Simulation summary

With r2SCAN, we obtain for tetragonal RbCsF₄ in P4/mmm, tetragonal a volume per atom of 20.0 Å³ per atom.
With r2SCAN, we obtain for AgPbTeF in P4/nmm a volume per atom of 22.7 Å³ per atom.
Calculations on C6H8N2O2 in P21/c (at 3 GPa) with rVV10 yield a volume per atom of 7.5 Å³ per atom. Experiment gives C6H8N2O2 (P21/c) at ambient pressure a volume of 8.64 Å³/atom (173 K, diffraction).
With r2SCAN, we obtain for tetragonal NiPd₄Ru₄ in I4/mmm, tetragonal (+2% uniaxial deformation along [001]) a volume per atom of 14.0 Å³ per atom.
With PBEsol, we obtain for trigonal Pd₂Co₇ in P-31m, trigonal a volume per atom of 11.5 Å³ per atom.
Calculations on orthorhombic Ga₄InP₂As₃ in Imm2, orthorhombic (-3% equibiaxial strain in (001)) with HSE06 yield a volume per atom of 22.0 Å³ per atom.
Calculations on monoclinic Mo₂As₃ in C2/m, monoclinic (-0.8% equibiaxial strain in (001)) with PET-MAD-S 1.6 (machine-learned potential) yield a volume per atom of 17.6 Å³ per atom.
With HSE06+D3, we obtain for triclinic C₁₀H₁₂N₂O₈S₂ in P-1, triclinic (-2% equibiaxial strain in (001)) a volume per atom of 10.1 Å³ per atom. Measurements on unstrained C10H12N2O8S2 (P-1) find a volume of 10.53 Å³/atom (diffraction).
With r2SCAN, we obtain for tetragonal PtCo₂W in I4/mmm, tetragonal (at 5 GPa) (remark: doubtful) a volume per atom of 12.9 Å³ per atom.
Calculations on orthorhombic CoMoGe in Pnma, orthorhombic with PET-MAD-S 1.6 (machine-learned potential) yield a volume per atom of 13.1 Å³ per atom.
With PBEsol, we obtain for Ti5In in Cmmm a volume per atom of 17.2 Å³ per atom.
Calculations on tetragonal SnPt₅Sb in P4/mmm, tetragonal with OFR2 yield a volume per atom of 17.4 Å³ per atom.
Calculations on rhombohedral AlCdPTe in R3m, rhombohedral with HSE12 yield a volume per atom of 26.5 Å³ per atom.
With rigid-ion Morse (force field), we obtain for Sr2SnO4 in Fddd a volume per atom of 18.4 Å³ per atom.
With HSE06, we obtain for monoclinic ZnMgLi₂Na₂Te₄ in Cm, monoclinic (+2.4% uniaxial deformation along [010]) a volume per atom of 27.6 Å³ per atom.
With r2SCAN, we obtain for Ca4RuO6 in R-3c (-2.4% uniaxial strain along [0001]) a volume per atom of 12.7 Å³ per atom.
Calculations on orthorhombic Co₅MoWNb in Amm2, orthorhombic with PBEsol yield a volume per atom of 12.2 Å³ per atom.
With PBEsol, we obtain for triclinic Al₅CoRh₂W₂ in P-1, triclinic (C2/m ordering) a volume per atom of 13.7 Å³ per atom.
Calculations on W2AuSe4 in Fd-3m with r2SCAN (remark: doubtful: the cells may be in different spin or electronic states, so their differences needn't come from the stated change) yield a volume per atom of 21.7 Å³ per atom.
Calculations on Co2Ag3Al3 in P4/mmm (at 10 GPa) with PBEsol yield a volume per atom of 13.2 Å³ per atom.
With PET-MAD-S 1.6+D3(BJ) (machine-learned potential), we obtain for tetragonal HgCu₂SiS₄ in I-42m, tetragonal (at 6 GPa) a volume per atom of 17.7 Å³ per atom.
With BEEF-vdW, we obtain for tetragonal Pd₅Pt₃ in I-4m2, tetragonal a volume per atom of 15.8 Å³ per atom.
With MACE-MPA-0 (machine-learned potential), we obtain for hexagonal AlAuV₄B₂ in P-6m2, hexagonal a volume per atom of 12.9 Å³ per atom.
With PBEsol, we obtain for Hg4Mg3Se2Te5 in R3m a volume per atom of 32.2 Å³ per atom.